Simulation summary

Within G0W0@r²SCAN, trigonal Sr5Ta4O15 in P-3m1 is found to have a minimum direct gap from r²SCAN-based G₀W₀ of 5.29 eV and an Eg,dir − Eg (G0W0 on r2SCAN) of 0.05 eV. Experiment gives it a band gap of 4.51 eV (powder, optical absorption).